DFT results

| Formula | Space group | Case | Functional | Result | measured |
|---|---|---|---|---|---|
| rhombohedral NiO4Pb3 | R-3c, No. 167 | - | r2SCAN | crystal density 9.579 g/cm^3; avg. NN distance rNN 2.174 Å; lattice parameter a 7.551 Å; lattice constant c 15.68 Å; average nearest-neighbor distance at the 7-coordinate Pb site 2.675 Å | - |
| tetragonal AgCo8 | I4/mmm, No. 139 | - | PBEsol | crystal density 9.645 g/cm^3; avg. NN distance rNN 2.376 Å; lattice parameter a 7.515 Å; lattice constant c 3.532 Å; average nearest-neighbor distance at the 12-coordinate Co site 2.495 Å | - |
| Zn4As | Pm-3m | - | PBEsol | crystal density 5.011 g/cm^3; avg. NN distance rNN 2.606 Å; lattice parameter a 4.813 Å; average nearest-neighbor distance at the 6-coordinate As site 2.407 Å | - |
| trigonal CdMg2S4Zn | P3m1, No. 156 | P3m1 ordering, 30% unlike pairs | HSE06 | crystal density 3.248 g/cm^3; avg. NN distance rNN 2.425 Å; lattice parameter a 4.003 Å; lattice constant c 26.13 Å | - |
| GaTaO4 | P1 | - | HSE06 | crystal density 8.097 g/cm^3; avg. NN distance rNN 1.909 Å; lattice parameter a 6.776 Å; cell length b 6.802 Å; lattice constant c 7.205 Å | - |
| tetragonal CdN4SrTi2 | P4mm, No. 99 | - | HSE06 | crystal density 5.348 g/cm^3; avg. NN distance rNN 2.015 Å; lattice parameter a 3.773 Å; lattice constant c 7.676 Å; average nearest-neighbor distance at the 5-coordinate Cd site 2.604 Å | - |
| cubic AsAuSb | P213, No. 198 | - | r2SCAN | crystal density 9.544 g/cm^3; avg. NN distance rNN 2.652 Å; lattice parameter a 6.495 Å; average nearest-neighbor distance at the 4-coordinate Sb site 2.743 Å | - |
| cubic Xe | Fm-3m, No. 225 | - | HSE06+D3 | crystal density 3.028 g/cm^3; avg. NN distance rNN 4.670 Å; lattice parameter a 6.604 Å; average nearest-neighbor distance at the 12-coordinate Xe site 4.670 Å | a = 6.24 Å (fcc, 88 K); Xe (solid, Fm-3m): density = 3.78 g/cm³ (solid, cryogenic) |
| tetragonal AlW | I41/amd, No. 141 | - | r2SCAN | crystal density 11.49 g/cm^3; avg. NN distance rNN 2.504 Å; lattice parameter a 3.570 Å; lattice constant c 19.13 Å; average nearest-neighbor distance at the 2-coordinate Al site 2.429 Å | - |
| Y4LaIn3O12 | P-1 | - | r2SCAN | crystal density 6.218 g/cm^3; avg. NN distance rNN 2.175 Å; lattice parameter a 5.534 Å; cell length b 5.854 Å; lattice constant c 8.505 Å; average nearest-neighbor distance at the 6-coordinate La site 2.379 Å | - |
| orthorhombic Pt3Ta | Pmmn, No. 59 | - | PBEsol | crystal density 20.70 g/cm^3; avg. NN distance rNN 2.765 Å; lattice parameter a 4.556 Å; cell length b 5.541 Å; lattice constant c 4.871 Å; average nearest-neighbor distance at the 12-coordinate Pt site 2.792 Å | a = 4.56, b = 5.538, c = 4.874 Å (diffraction, on the paper's own axes) |
| rhombohedral Hf5O3Zr | R3, No. 146 | - | r2SCAN | crystal density 12.34 g/cm^3; avg. NN distance rNN 2.295 Å; lattice parameter a 5.569 Å; lattice constant c 15.51 Å; average nearest-neighbor distance at the 6-coordinate O site 2.312 Å | - |